Task: estimate the r²SCAN+rVV10 result for CuCdAlS3 (space group C222).
Answer: shear modulus 27 GPa and Young's modulus 72 GPa

Q: What does r²SCAN+rVV10, at 300 K with vibrations give for Al3Si (space group Pm-3m)?
A: The volume at 300 K with vibrations by r2SCAN is 15.64 Å³ per atom.

Task: estimate the evGW0 from r²SCAN result for wurtzite-derived ZnSiN2.
Answer: least direct gap by evGW0 5.84 eV

Q: What does r²SCAN0, of the electrons alone, at long wavelengths give for SrAl2O4 (space group P21)?
A: The birefringence is 0.010 and the refractive index is 1.613.
Measurements on it find a refractive index of 1.663 (at 589 nm, greatest principal value).

Task: estimate the r²SCAN, with independent particles result for orthorhombic GaSmSb2 (space group No. 20).
Answer: film's extinction coefficient k at 365 nm 3.05 and film's refractive index n at 365 nm 2.98

Q: What does DFT (r2SCAN) give for a (100) slab of double perovskite LuBa2SbO6?
A: The surface energy is 1.21 J/m2.

Q: What does HSEsol give for cubic Al5CuSe8 (space group No. 216)?
A: The net moment is 0.00 μB/atom.

Q: What does r²SCAN, on the structure from HSEsol give for MgGa2SnAs4 (space group I-42m)?
A: The electronic permittivity in r2SCAN is 10.85.

Q: What does DFT (r2SCAN) give for NbVO5 (space group Cc)?
A: The volume is 14.4 Å³/atom.

Task: estimate the anisotropic Eliashberg theory in r²SCAN result for rock-salt ScS (space group Fm-3m) (spin-orbit: if heavy).
Answer: superconducting temperature by anisotropic Eliashberg theory in r2SCAN, with any correction for spin-orbit coupling 9.2 K

Task: estimate the DFT (r2SCAN) result for Mo3Te4 (space group R-3).
Answer: shear modulus 15 GPa and Young's modulus 39 GPa

Task: estimate the r²SCAN+rVV10 result for monoclinic Bi3Cd2Ba2 (space group No. 12).
Answer: volume 35.5 Å³/atom

Task: estimate the HSE06+D3 result for trigonal GeIBr (space group No. 156).
Answer: volume 31.1 Å³/atom

Task: estimate the r²SCAN+U result for monoclinic ReCoCa2O6 (space group No. 14).
Answer: theoretical band gap 0.07 eV

Task: estimate the DFT (r2SCAN) result for Na2GeO3 (space group Cmc21).
Answer: net moment 0.00 μB/atom

Q: What does r²SCAN+rVV10 give for the (111) surface of NaTl (space group Cmcm)?
A: The surface energy is 0.41 J/m2.

Task: estimate the DFT (r2SCAN) result for tetragonal AlCuTe2 (space group No. 122).
Answer: volume 27.4 Å³/atom

Q: What does r²SCAN, for the best-conducting or the mean polarisation give for cubic Zn3Nb3N (space group No. 227) (remark: above a zero of ε1 at 0.65 eV that is too damped to count)?
A: The energy of the lowest plasmon for the best-conducting or the mean polarisation is 16.40 eV.

Q: What does r²SCAN's bands fitted to HSE06's (with spin-orbit coupling) give for orthorhombic MgSiAsP (space group No. 24)?
A: The band gap of the bands used, in HSE06 with spin-orbit coupling is 1.87 eV.

Q: What does AMSET without the carriers' screening of phonons (r²SCAN's bands fitted to HSE06's, with spin-orbit coupling) give for Hf2N2S (space group Immm)?
A: The mobility of electrons at 600 K by AMSET is 14 cm²/(V s), the peak power factor with electrons at 600 K by AMSET is 15.5 μW/(cm K²), the Seebeck coefficient with 10¹⁹ electrons per cm³ at 600 K by AMSET is -427 μV/K, the peak figure of merit with electrons at 600 K for an assumed lattice is 0.57, the mobility of electrons at 600 K by AMSET along the second-best axis is 20 cm²/(V s) and the rate at which polar phonons scatter electrons in the pure crystal at 600 K is 174.2 per ps.

Q: What does DFT (r2SCAN) give for a (102) slab of tetragonal Ni2BaP2 (space group No. 139) (spin polarisation off)?
A: The work function is 3.75 eV.

Q: What does DD-RSH-CAM with spin-orbit coupling give for chalcopyrite ZnGeP2?
A: The theoretical band gap is 1.89 eV.
Measurements on it find a band gap of 2.0 eV (single crystal, absorption edge and electroreflectance).

Q: What does DFT (r2SCAN) give for the (114) surface of Cu5Zn2Ge (space group I4/mmm)?
A: The work function is 4.79 eV.

Task: estimate the DFT (r2SCAN) result for the (101) surface of ZrMo2Al4 (space group I4/mmm).
Answer: surface energy 1.88 J/m2

Q: What does r²SCAN with the coupling to phonons give for Pr2Cu2Ge3 (space group Cmcm)?
A: The Sommerfeld coefficient γ in r2SCAN is 3.87 mJ/(mol K²).

Q: What does hybrid DFT (HSE06) give for tetragonal MnCuTlS2 (space group No. 119)?
A: The theoretical least direct gap is 2.14 eV.

Q: What does DFT-LDA give for SrN2 (space group I4/mmm)?
A: The bulk modulus is 90 GPa.
Experiment gives it a bulk modulus of 78 GPa (298 K, synchrotron powder XRD in a diamond-anvil cell).

Task: estimate the r²SCAN+rVV10 result for a (110) slab of tetragonal Ga4GeBi2Te (space group No. 121).
Answer: surface energy 0.59 J/m2

Q: What does DFT (r2SCAN) give for orthorhombic BaB2Se6 (space group No. 64)?
A: The energy of formation is -0.70 eV/atom.

Task: estimate the DFT (r2SCAN) result for tetragonal CdZrSc2 (space group No. 123).
Answer: mean ε2 of the transitions between bands from 800 to 2500 nm 37.0, mean absorption of a small sphere in water from 700 to 1350 nm 6.2 μm² per μm³ and mean absorption of a small sphere in water from 400 to 700 nm 19.3 μm² per μm³

Task: estimate the DFT (r2SCAN) result for filled β-Mn-type Pt2Mo3N.
Answer: density 14.29 g/cm³, energy above competing phases 3 meV/atom, cohesive energy 5.92 eV/atom and states at Fermi level 0.22 per eV per atom

Q: What does r²SCAN+U give for Ruddlesden-Popper Fe3Sr4O10?
A: The volume is 12.1 Å³/atom.